Computed values

Experiment gives unstrained InGaO3 (P63/mmc) a volume of 11.42 Å³/atom (diffraction). According to PET-MAD-S 1.6+D3(BJ) (machine-learned potential), InGaO3 (R3c) (-3% biaxial strain in the (11-20) plane) has a cell volume per atom of 10.5 Å^3/atom.
According to GGA-PBEsol, Cd<sub>5</sub>ZnP<sub>2</sub>BiAs (Amm2, no. 38) (under biaxial strain of -1.5% in the (001) plane) has a cell volume per atom of 23.9 Å^3/atom.
At the PET-MAD-S 1.6 (machine-learned potential) level, Hf<sub>2</sub>SeSH<sub>4</sub> (P4/mmm, no. 123) shows a cell volume per atom of 19.2 Å^3/atom.
At the GGA-PBE level, Zn<sub>2</sub>SSe (R3m, no. 160) shows a cell volume per atom of 21.9 Å^3/atom.